Shear modulus: calculated and measured

cubic SrTiO3 (Pm-3m): lab: 117 GPa (perovskite, isotropic aggregate) | calculated: r2SCAN+rVV10 125 GPa; rev-vdW-DF2 116 GPa; r2SCANh 127 GPa; RPBE 102 GPa; LDA 125.5 GPa; r2SCAN 122 GPa; r2SCAN+U+rVV10 125 GPa; HSE06 124.6 GPa
cubic perovskite KNiF3 (Pm-3m): lab: 45.6 GPa (cubic perovskite, 298 K, Hill average of measured single-crystal elastic constants, ultrasonic pulse) | calculated: PBE 38.47 GPa; SevenNet-0 (machine-learned potential) 33.16 GPa
zinc-blende HgSe: lab: 14.8 GPa (isotropic average of measured elastic constants) | calculated: HSE06 16 GPa; LDA 14.86 GPa; PBE 13.71 GPa; SevenNet-l3i5 (machine-learned potential) 12.52 GPa; MS2 13.4 GPa; PBE0 16.3 GPa; MACE-MPA-0 (machine-learned potential) 13.29 GPa; PBEsol 14.3 GPa
monazite EuPO4: lab: 63 GPa (monazite); 62 GPa (polycrystal) | calculated: revPBE+D3 51.8 GPa; PBEsol 55.1 GPa; LDA 62.3 GPa; PBE 47.2 GPa; HSE06 59.5 GPa; RPBE 36.8 GPa; r2SCAN 59.5 GPa; PBE0 60.3 GPa
Sb2Te3 (R-3m): lab: 18 GPa (polycrystal, 300 K, resonant ultrasound) | calculated: LDA 28 GPa; PET-MAD-S 1.6+D3(BJ) (machine-learned potential) 17.99 GPa; optB88-vdW 13.83 GPa; SevenNet-0+D3(BJ) (machine-learned potential) 12.19 GPa; PET-OMat-S+D3(BJ) (machine-learned potential) 15.22 GPa; SevenNet-l3i5+D3(BJ) (machine-learned potential) 16.88 GPa; PBEsol 24 GPa; vdW-DF-cx 27.46 GPa
half-Heusler HfNiSn (F-43m): lab: 65.9 GPa (half-Heusler, isotropic polycrystal, printed as c44, RUS) | calculated: PBE0 88.8 GPa; LDA 88.5 GPa; HSE06 87.4 GPa; PBEsol 84.4 GPa; PBE 77.3 GPa; revPBE+D3 85.6 GPa; r2SCAN+D3 89.3 GPa; r2SCAN 86.5 GPa
AlTi4N3 MAX phase: lab: 127 GPa | calculated: r2SCANh 168 GPa; PBEsol 161 GPa; HSE06 169 GPa; LDA 168 GPa; BLYP 136 GPa; PBE+D3 164 GPa; PBE 150.1 GPa; revTPSS 160 GPa
Ta (Im-3m): lab: 69.3 GPa (300 K, Hill average of single-crystal elastic constants); 69 GPa (0 K); 68.65 GPa; 68.9 GPa (293 K, isotropic aggregate) | calculated: PBE 65.68 GPa; SCAN 59.89 GPa; vdW-DF-cx 66.9 GPa; r2SCAN 66.4 GPa; HSE06 65.51 GPa; LDA 69.72 GPa; B3LYP 67.5 GPa; PBEsol 70.37 GPa
zinc-blende GaSb (F-43m): lab: 34 GPa (polycrystal, 298 K); 34.2 GPa (isotropic average of measured elastic constants) | calculated: revPBE+D3 31.3 GPa; PBE 28.59 GPa; MS2 33.03 GPa; PBE0 36.5 GPa; PBEsol 30.78 GPa; HSE06 35.9 GPa; LDA 33.37 GPa; optB88-vdW 27.79 GPa
wurtzite ZnO (P63mc): lab: 44.2 GPa (zincite, polycrystal, 298 K, 99% dense, ultrasonic interferometry); 46.3 GPa (zincite, 298 K, isotropic average, constant electric field); 45 GPa (hexagonal, 293 K, polycrystal average from single-crystal data); 46.8 GPa (zincite, single crystal, 298 K) | calculated: PBEsol 40.7 GPa; revPBE+D3(BJ) 36.44 GPa; LDA 40.5 GPa; r2SCAN 42 GPa; PW91 41.83 GPa; PBE 41.1 GPa; PBE0 47 GPa; MS2 41.7 GPa
Fe3Al2Si3 (P-1): lab: 102 GPa (polycrystal, 98% dense, ultrasonic sound velocities) | calculated: r2SCAN+rVV10 135 GPa; r2SCAN 132 GPa; PBEsol 125 GPa
low albite (NaAlSi3O8): lab: 36 GPa (Hill average of elastic constants from surface acoustic waves) | calculated: r2SCAN 36.8 GPa